Calculated properties

BLYP run on PdMn [#123] finished: average DOS within approximately ±0.4 eV of the Fermi level = 0.512 states/eV per atom, largest local magnetic moment (spin contribution) = 3.776 μ_B [observed: PdMn (CuAuI type, P4/mmm): ordered moment = 4.4 μB (for Mn, 298 K, neutron diffraction)]
PBEsol run on CdZnHf4O10 [#38] finished: mean atomic volume = 13.7 A^3/atom
PET-OMat-S (machine-learned potential) run on Pb3NAs [#62] (remark: doubtful: it relaxed to a cell whose proportions differ from the given one's by over 8%) finished: enthalpy of formation = 0.37 eV/atom
rev-vdW-DF2 run on NbPtSe2Te2 [#6] finished: average DOS within approximately ±0.2 eV of the Fermi level = 0.647 states/eV per atom
r2SCAN run on 211 MAX phase V2AlC, uniaxial [0001] strain of +1% finished: lattice parameter along the a axis = 2.879 Å, lattice constant c = 13.25 Å, crystallographic density Dx = 4.919 g/cm³, average distance from each atom to its closest neighbor = 2.193 Å, shortest bond length from V to its first coordination sphere = 2.010 Å, longest V bond length in the first coordination shell = 2.010 Å [observed: unstrained V2AlC (211 MAX phase, P63/mmc): density = 4.8 g/cm³; unstrained V2AlC (MAX phase, P63/mmc): a = 2.91, c = 13.1 Å (single crystal)]
MACE-MPA-0 (machine-learned potential) run on Fe4Co3 [R-3m] finished: enthalpy of formation = 0.08 eV/atom
HSE06 run on NaZnP [P4/nmm] finished: computed min. direct gap = 1.812 eV
MACE-MPA-0 (machine-learned potential) run on CoCu [#10] finished: mean atomic volume = 11.5 A^3/atom
WC run on PbSnO2, 2D sheet finished: E_vac − E_VBM = 4.40 eV
PBEsol run on InS, 2D sheet finished: average distance from each atom to its closest neighbor = 2.514 Å, geometric thickness (center to center of the outermost atoms) = 5.156 Å, lattice parameter along the a axis = 3.833 Å, mean distance between the sulfur site and the 3 closest atoms = 2.514 Å
r2SCAN run on Cs2SeBr6 [Fm-3m] finished: G_VRH = 6.78 GPa, Young's modulus (Voigt–Reuss–Hill average) = 17.04 GPa, single-crystal elastic constant C11 = 18.32 GPa, single-crystal elastic constant C12 = 8.34 GPa, single-crystal elastic constant C44 = 8.32 GPa
PBE+U run on Co2TiO5 [#63] finished: largest local magnetic moment (spin contribution) = 0.000 μ_B
PW91 run on GeBiInTe4, 2D sheet, εxx = +2.4%, other strain components zero, x ∥ shortest lattice vector (remark: doubtful) finished: work function φ = 5.04 eV
PBE run on RuCo4Si10 [#139], -1% equibiaxial strain in (001) finished: lattice strain perpendicular to the (001) planes = 1.423 %
r2SCAN run on Mg3ZnO4 [#10] finished: G_VRH = 116.5 GPa, Young's modulus (Voigt–Reuss–Hill average) = 285.5 GPa, Poisson's ratio (Voigt–Reuss–Hill average) = 0.225, polycrystalline longitudinal sound velocity = 8.574 km s⁻¹, polycrystalline transverse sound velocity = 5.108 km s⁻¹
optB86b-vdW run on trigonal Mg3Bi2 finished: lowest zone-centre optic mode frequency (negative when imaginary) = 51.75 cm-1
LDA run on Cu2Ga2HfSnO8 [#44] finished: net spin moment = 0.02 μB/atom
HSE06 run on Cd2TeS [#115] finished: computed min. direct gap = 1.290 eV
PBE run on parkerite-type Pd3Bi2Se2, +2% equibiaxial strain in (100) finished: longest Se bond length in the first coordination shell = 2.489 Å, lattice strain perpendicular to the (100) planes = -2.248 %
PBEsol run on AuCuSn2 [#51], sheared by +3% between the [100] and [001] axes finished: average distance from each atom to its closest neighbor = 2.661 Å, shortest bond length from Au to its first coordination sphere = 2.664 Å, longest Au bond length in the first coordination shell = 2.946 Å
rev-vdW-DF2 run on 2H-MoS2 [#194], external pressure of 0.5 GPa (remark: doubtful) finished: lattice constant c = 12.23 Å [observed: MoS2 (2H hexagonal, P63/mmc) at ambient pressure: c = 12.29 Å (powder XRD)]
HSE06 run on BaSrHfTiO6 [F-43m] finished: computed band gap = 4.00 eV
LAK run on CaZrMoO6 [P312] (remark: doubtful) finished: harmonic mean of the directional hole effective masses = 3.795 m_0
PET-MAD-S 1.6 (machine-learned potential) run on CoNi3Si8 [Cmmm], -0.8% uniaxial strain along [010] finished: strain energy per atom = 0.466 meV/atom, uniaxial stress (tension positive) = -1.477 GPa